Calculated properties

DFT (LDA) gives ScAlN2 (C2/m) a calculated E_g of 0.65 eV.
r2SCAN-L predicts that ordered BaS0.25Se0.75 (Cmmm) (remark: doubtful) has an electron effective mass m* of 0.44 m₀.
sX-LDA gives Sc2AlN3 (P-3m1) (+2.4% (0001) biaxial strain, out-of-plane dimension fixed) a calculated minimum vertical band gap of 2.858 eV.
In experiments on unstrained NiSi (Pnma), the volume is 12.10 Å³/atom (diffraction). r2SCAN+rVV10 predicts that orthorhombic nickel monosilicide (Pnma) (under uniaxial strain of +1% in the [100] direction) has an atomic volume of 11.9 Å^3/atom.
DFT-PBEsol predicts that Sc3Se2S2 (C2/m) has a mean density of states in a window of roughly ±0.2 eV centred on E_F of 0.278 states/eV per atom.
In the lab, unstrained K (Im-3m) shows a resistivity of 6.29 μΩ cm (273 K, electrical conductivity). DFT-PBEsol gives body-centered cubic elemental potassium (+2% (001) biaxial strain, out-of-plane dimension fixed) a resistivity ρ at 300 K of 7.5 μΩ·cm.
r2SCAN+rVV10 predicts that AgPd (P4/mmm) (3 + 3 superlattice) has a ρλ figure of merit for c-axis transport of 14.62 10⁻¹⁶ Ω m².
DFT-r2SCAN gives GaB3N4 (P-43m) a directionally averaged lattice thermal conductivity κ_L at room temperature of 85.90 W/(m K) and a lattice thermal conductivity (κ_xx + κ_yy + κ_zz)/3 at room temperature with one isotope per element of 94.06 W/(m K).
DFT-r2SCAN predicts that Pb4Cd2S3Se3 (C2/m) (under uniaxial strain of +1.5% in the [010] direction) has an atomic volume of 26.0 Å^3/atom.
DD-r2SCANH predicts that PdTeO3 (P21/m) ((001) plane strained biaxially by +1%) has a calculated minimum vertical band gap of 2.794 eV.
DFT-r2SCAN predicts that SrLa2HfO6 (R3) has a m_h* (harmonic average over directions) of 2.096 m₀, a Voigt–Reuss–Hill shear modulus of 49.41 GPa, an aggregate Young's modulus Y (VRH) of 129.2 GPa, a stiffness matrix element C11 of 226.8 GPa and a stiffness matrix element C12 of 120.8 GPa.
vdW-DF3-opt1 gives YGe2 (P21/m) an atomic volume of 20.8 Å^3/atom.
DFT-HSE06 gives AgCuIn2S4 (I-4) (at 4 GPa) a calculated minimum vertical band gap of 1.428 eV.
AM05 predicts that VCo2 (Immm) (lattice parameters set to WCo2 values) has a mean density of states in a window of roughly ±0.2 eV centred on E_F of 1.541 states/eV per atom, an average Fermi velocity of 2.277 10⁵ m/s, a spin polarisation of the electronic states near the Fermi level of -37.62 % and a maximum atom-resolved spin moment of 1.011 Bohr magnetons.
Measurements on Bi2GeO5 (orthorhombic, Cmc21) find an optical gap of 3.35 eV (powder, nanostructure, from absorption edge near 370 nm, nanosheet microflowers, UV-vis diffuse reflectance). HSE12s gives Bi2GeO5 (Cmc21) ((100) plane strained biaxially by +1.5%) a calculated minimum vertical band gap of 3.892 eV.
Measurements on unstrained VO2 (Pnma) find a volume of 11.21 Å³/atom (diffraction). SevenNet-0 (machine-learned potential) predicts that paramontroseite vanadium(IV) oxide ((010) plane strained biaxially by -1.2%) (remark: doubtful: it relaxed to a cell whose proportions differ from the given one's by over 8%) has an atomic volume of 11.3 Å^3/atom.